Computed values

Within LDA, GeC7 (P-43m) is found to have a cell volume per atom of 7.0 Å^3/atom.

HfNbO4 (P-4m2) was studied in PBEsol, where its cell volume per atom equals 10.5 Å^3/atom.

Ni3Ga4 (C2/m) was studied in MACE-MPA-0 (machine-learned potential), where its cell volume per atom equals 15.1 Å^3/atom. In the lab, Ni3Ga4 (Ia-3d) shows a volume of 13.27 Å³/atom (diffraction).

Within PBEsol, SnSi2O6 (C2) is found to have a cell volume per atom of 14.2 Å^3/atom.

Ta3WO8 (C2/m) was studied in r²SCAN, where its cell volume per atom equals 11.5 Å^3/atom.

Within PET-MAD-S 1.6 (machine-learned potential), ordered Ta0.5Nb0.5WO4 (Cmm2) is found to have a cell volume per atom of 11.5 Å^3/atom.

Zn2AlCr3S8 (R-3m) was studied in PET-OMat-S (machine-learned potential), where its cell volume per atom equals 18.1 Å^3/atom.

muriate of potash (KCl) was studied in r²SCAN, where its cell volume per atom equals 31.1 Å^3/atom. Measurements on it find a volume of 31.08 Å³/atom (298 K, diffraction).